{"compound": "TlSbO2", "space_group": "No. 99", "system": "-2.25% biaxial strain in the (001) plane", "method": "GW (G0W0@PBE)", "calculated direct band gap [eV]": 1.999}
{"compound": "PbZnS2", "space_group": "No. 187", "method": "revPBE", "calculated direct band gap [eV]": 0.586}
{"compound": "SiGeP2O", "space_group": "No. 4", "system": "+1.5% biaxial strain in the (010) plane", "method": "LAK", "calculated direct band gap [eV]": 2.108}
{"compound": "O3-NaRhO2", "space_group": "R-3m", "system": "-3% biaxial strain in the (0001) plane", "method": "LDA", "calculated direct band gap [eV]": 1.281, "experiment": "unstrained NaRhO2 (R-3m): band gap = 1.8 eV (298 K, UV-vis diffuse reflectance)"}
{"compound": "wurtzite GaAs", "space_group": "P63mc", "method": "GW (G0W0@PBE)", "calculated direct band gap [eV]": 1.182, "experiment": "GaAs (F-43m): band gap = 1.42 eV (298 K, direct)"}
{"compound": "ZnTe", "space_group": "No. 216", "method": "LDA (VWN)", "calculated direct band gap [eV]": 1.104, "experiment": "band gap = 2.26 eV"}
{"compound": "ZrGeTe4", "space_group": "No. 36", "method": "LDA", "calculated direct band gap [eV]": 0.231}
{"compound": "Na2Cd3Te4", "space_group": "No. 215", "system": "at 0.5 GPa", "method": "rSCAN", "calculated direct band gap [eV]": 1.353}
{"compound": "zincblende ZnS", "space_group": "No. 216", "system": "+3% biaxial strain in the (001) plane", "method": "r²SCAN+D3(BJ)", "calculated direct band gap [eV]": 2.558, "experiment": "unstrained ZnS (cubic, F-43m): band gap = 3.67 eV (298 K)"}
{"compound": "AgBiV4O12", "space_group": "No. 2", "system": "at 5 GPa", "method": "PBE0", "calculated direct band gap [eV]": 2.558}
{"compound": "zinc-blende ZnSe", "space_group": "F-43m", "system": "-1.5% biaxial strain in the (001) plane", "method": "PBEsol", "calculated direct band gap [eV]": 1.243, "experiment": "unstrained ZnSe (F-43m): band gap = 2.8 eV (0 K)"}
{"compound": "Y2Sc3AlN6", "space_group": "No. 12", "system": "at 10 GPa", "method": "HSE06+D3(BJ)", "calculated direct band gap [eV]": 2.064}
{"compound": "LiH2N", "space_group": "No. 56", "method": "PBE+D3(BJ)", "calculated direct band gap [eV]": 3.270}
{"compound": "Na2TaNbO6", "space_group": "No. 146", "system": "+0.75% biaxial strain in the (0001) plane", "method": "PBE0@PBE", "calculated direct band gap [eV]": 6.922}
{"compound": "W3MoS2Se6", "space_group": "Pm", "system": "+3% uniaxial strain along [010]", "method": "PBE+D3(BJ)", "calculated direct band gap [eV]": 1.238}
{"compound": "inverse perovskite Ca3SnO", "method": "HSE06", "calculated direct band gap [eV]": 0.350}
{"compound": "Sn2SiGeO8", "space_group": "No. 44", "method": "HSE03", "calculated direct band gap [eV]": 3.366}
{"compound": "ordered MoSe0.5S1.5", "system": "two-dimensional crystal", "method": "GLLB-SC", "calculated direct band gap [eV]": 2.197}
{"compound": "ZrSSe", "system": "sheet", "method": "MS2", "calculated direct band gap [eV]": 1.571}
{"compound": "SnSi2C3", "space_group": "P3m1", "method": "HSE06", "calculated direct band gap [eV]": 3.443}
{"compound": "ScGaN2", "space_group": "R-3m", "method": "GW (G0W0@PBE)", "calculated direct band gap [eV]": 3.707}
{"compound": "YIn7N8", "space_group": "No. 65", "method": "PBE", "remark": "doubtful: the gap is so narrow that the bands may be crossed or inverted", "calculated direct band gap [eV]": 0.053}
{"compound": "Cs2LiGaCl6", "space_group": "No. 166", "system": "on the lattice of Cs2LiScCl6", "method": "HSE06", "calculated direct band gap [eV]": 4.579}
{"compound": "Mg3SSeTe", "space_group": "No. 156", "method": "PBE", "calculated direct band gap [eV]": 1.532}
{"compound": "Ga6AlSb7", "space_group": "No. 44", "system": "+0.5% biaxial strain in the (001) plane", "method": "PBEsol", "remark": "doubtful: the gap is so narrow that the bands may be crossed or inverted", "calculated direct band gap [eV]": 0.108}
{"compound": "Cs2Au2Zr2PN3", "space_group": "No. 42", "method": "r²SCAN+rVV10", "calculated direct band gap [eV]": 0.878}
{"compound": "ordered AlAs0.5P0.5", "space_group": "No. 156", "system": "+3% biaxial strain in the (10-10) plane", "method": "LDA (VWN)", "calculated direct band gap [eV]": 1.453}
{"compound": "ZnGaS2Cl", "space_group": "No. 10", "system": "at 1.5 GPa", "method": "HSE06", "calculated direct band gap [eV]": 1.978}
{"compound": "SiSn", "space_group": "F-43m", "system": "+1% uniaxial strain along [111]", "method": "revPBE", "remark": "doubtful: the gap is so narrow that the bands may be crossed or inverted", "calculated direct band gap [eV]": 0.133}
{"compound": "Ba3ZrSn2O9", "space_group": "No. 123", "system": "at 4 GPa", "method": "HSE06@PBE", "calculated direct band gap [eV]": 3.742}
{"compound": "ordered Cd0.875Mg0.125Se", "space_group": "No. 156", "method": "PBEsol", "calculated direct band gap [eV]": 0.640}
{"compound": "AuCuI2", "space_group": "R3m", "method": "HSE06", "calculated direct band gap [eV]": 1.511}